Calculated properties

- Al1 Ga2 Sb3 [#8], point defect Si_Al (site 2 of 2), 16.7% Si: r2SCAN calculated maximum gap around the Fermi energy 0.517 eV, calculated E_LUMO − E_HOMO 0.000 eV
- Mg4 O8 Si1 Sn1 [#12], neutral point defect Va_O (next to 3 Mg and 1 Sn), 28-atom cell: HSE06 calculated maximum gap around the Fermi energy 3.822 eV, calculated E_LUMO − E_HOMO 3.822 eV
- Ag5 O4 P1 Te1 [#129], point defect Sb_Te, 1 in 4: HSE06 calculated maximum gap around the Fermi energy 1.018 eV, calculated E_LUMO − E_HOMO 0.000 eV
- C2 K1 Rb1 [#62], point defect Ba_Rb, 1 in 8: HSE06 calculated maximum gap around the Fermi energy 3.933 eV, calculated E_LUMO − E_HOMO 0.494 eV, net spin magnetic moment per cell 1 Bohr magnetons, largest on-site spin moment 0.140 Bohr magnetons
- rhombohedral Ba2BiTaO6, neutral point defect Va_O, 40-atom cell: DD-RSH-CAM calculated maximum gap around the Fermi energy 2.917 eV, calculated E_LUMO − E_HOMO 2.917 eV; vs measured: Ba2BiTaO6 (R-3): band gap 3.2 eV (film, 40 nm, optical absorption)
- Ni3 O8 Zn2 [#12], point defect S_O (next to 3 Ni), 6.25% S: HSE06 calculated maximum gap around the Fermi energy 0.532 eV, calculated E_LUMO − E_HOMO 0.348 eV, net spin magnetic moment per cell 2 Bohr magnetons, largest on-site spin moment 0.778 Bohr magnetons
- Al3 B2 N5 [#160]: PBEsol calculated maximum gap around the Fermi energy 2.945 eV, calculated E_LUMO − E_HOMO 2.945 eV
- Mg3CdTe4 [P-4m2], I substituting for Te (next to 2 Cd and 2 Mg), 1 in 16: r2SCAN calculated maximum gap around the Fermi energy 2.261 eV, calculated E_LUMO − E_HOMO 0.000 eV; vs measured: Mg3CdTe4 (alloy, F-43m): band gap 2.8 eV (film)
- Hg4 S2 Se1 Te1 [#25], neutral point defect S_i, 32-atom cell: HSE06 calculated maximum gap around the Fermi energy 0.648 eV, calculated E_LUMO − E_HOMO 0.648 eV
- Ge1 S1 Se5 Sn2 [#156]: HSE06+D3(BJ) calculated maximum gap around the Fermi energy 0.663 eV, calculated E_LUMO − E_HOMO 0.663 eV
- reidite (zirconium silicate): HSE06 calculated maximum gap around the Fermi energy 6.000 eV, calculated E_LUMO − E_HOMO 6.000 eV; vs measured: ZrSiO4 (phase not stated): band gap 6.5 eV (approximate)
- Al3 Ga4 In1 N8 [#8], point defect Mg_Al (site 3 of 3), 1 in 9: r2SCAN (remark: doubtful: the moment doesn't fit the electron count, so bands are partly filled on this k-mesh) calculated maximum gap around the Fermi energy 2.309 eV, calculated E_LUMO − E_HOMO 0.000 eV
- zircon-type ScVO4 [I41/amd], Ge substituting for O, 1 in 24: HSE06 calculated maximum gap around the Fermi energy 1.565 eV, calculated E_LUMO − E_HOMO 1.405 eV, net spin magnetic moment per cell 2 Bohr magnetons, largest on-site spin moment 0.944 Bohr magnetons; vs measured: undoped ScVO4 (I41/amd): optical gap 3.49 eV (77 K, lowest band of the luminescence excitation spectrum)
- C2 Li1 O2 [#12], point defect P_C (site 2 of 2), 1 in 20: PBEsol (remark: doubtful) calculated maximum gap around the Fermi energy 0.950 eV
- Al1 In6 Sb7 [#1], point defect Cd_In (site 3 of 3), 1 in 12: HSE06 calculated maximum gap around the Fermi energy 0.593 eV, calculated E_LUMO − E_HOMO 0.000 eV
- Na2 O6 Si1 Te1 [#146], point defect Ta_Te, 1 in 4: DD-r²SCANH calculated maximum gap around the Fermi energy 4.917 eV, calculated E_LUMO − E_HOMO 2.122 eV, net spin magnetic moment per cell 1 Bohr magnetons, largest on-site spin moment 0.173 Bohr magnetons
- spinel nickel germanate, point defect Li_Ni, 1 in 8: DD-RSH-CAM calculated maximum gap around the Fermi energy 3.419 eV, calculated E_LUMO − E_HOMO 0.000 eV, net spin magnetic moment per cell 13 Bohr magnetons, largest on-site spin moment 1.830 Bohr magnetons
- Cs4 S1 Se1 [#166], point defect O_S, 1 in 4: HSE06 calculated maximum gap around the Fermi energy 2.444 eV, calculated E_LUMO − E_HOMO 2.444 eV
- As5 Ga4 In2 P1 [#156], neutral point defect As_Ga (site 3 of 4), 36-atom cell: HSE06 (remark: doubtful) calculated maximum gap around the Fermi energy 0.325 eV
- Mg2SiO4 (magnesium orthosilicate) [#227], point defect As_O, 1 in 16: DD-RSH-CAM (remark: doubtful: the run may have ended in a false, metastable or unconverged electronic or spin state) calculated maximum gap around the Fermi energy 1.517 eV, calculated E_LUMO − E_HOMO 0.000 eV; vs measured: undoped Mg2SiO4 (forsterite, Pnma): band gap 8.8 eV (298 K, approximate value)
- Al3 As2 Sb1 [#6]: r²SCAN+D4 calculated maximum gap around the Fermi energy 1.258 eV, calculated E_LUMO − E_HOMO 1.258 eV
- Cl6 K3 Y1 [#148]: PBEsol calculated maximum gap around the Fermi energy 5.395 eV, calculated E_LUMO − E_HOMO 5.395 eV
- Ge2 Si5 Sn1 [#6], point defect C_Ge (next to 3 Si and 1 Sn), 1 in 8: r²SCAN+rVV10 calculated maximum gap around the Fermi energy 0.229 eV, calculated E_LUMO − E_HOMO 0.229 eV
- Ag2 Ge1 K2 S4 [#70]: r²SCANh calculated maximum gap around the Fermi energy 2.813 eV, calculated E_LUMO − E_HOMO 2.813 eV